Computed values

We ran GGA-PBEsol on InGa2AlO6 (R3) and found that its volume is 10.2 Å^3/atom.
We ran PET-OMat-S (machine-learned potential) on GaAlN2 (P3m1) ((0001) in-plane biaxial strain of +2%, no out-of-plane cell relaxation) and found that its strain energy per atom is 12.47 meV atom⁻¹ and its ⟨σ_∥⟩ (tension positive) is 8.521 GPa.
When Ga3AlAs3Sb (Amm2) is calculated with r2SCAN+D4, the electron effective mass m* is 0.11 m_e.
We ran DFT-LDA on Mg2CdZn2O5 (R3m) (under uniaxial strain of -2% in the [11-20] direction) and found that its reciprocal of the direction-averaged inverse hole effective mass is 0.900 m_e.
When TaMoCSi (R3m) (biaxially strained by +0.8% in the (0001) plane) is calculated with r²SCAN, the out-of-plane strain normal to (0001) is -1.012 %.
We ran GGA-PBE on CaSnPbCl6 (P312) (+2.4% biaxial strain in the (0001) plane) and found that its electron effective mass m* is 0.69 m_e.
When ScAlO3 (R-3) is calculated with WC, the bulk modulus B_0 is 208 GPa. As measured, ScAlO3 (Pnma) has a bulk modulus of 218 GPa (isothermal equation of state from diffraction to 5.2 GPa).
We ran RPBE on ScSi2NbO8 (I-4m2) ((001) in-plane biaxial strain of +3.6%, no out-of-plane cell relaxation) and found that its electron effective mass m* is 2.33 m_e.
When anatase-type SnO2 (I41/amd) is calculated with PBE+D3, the volume is 14.0 Å^3/atom. Experiment gives SnO2 (P42/mnm) a volume of 11.92 Å³/atom (diffraction).
We ran GGA-PBE on Cs2YAgF6 (Fm-3m) (biaxially strained by +1.5% in the (110) plane) and found that its low-frequency dielectric constant is 14.8.
We ran AM05 on layered LiTiO2 (R-3m) and found that its D(E) averaged from about 0.2 eV below to about 0.2 eV above E_F is 0.401 states/eV per atom and its average electron speed at the Fermi level is 3.824 10⁵ m/s.
We ran DFT-LDA on Na2Be2AsSb (P-6m2) (remark: doubtful) and found that its C33 is 50.68 GPa, its C44 is 21.44 GPa, its Hill-averaged Poisson ratio is 0.210, its polycrystalline longitudinal sound velocity is 5.024 km s⁻¹, its v_t (polycrystal) is 3.046 km s⁻¹ and its elastic Debye temperature θ_D is 373.2 K.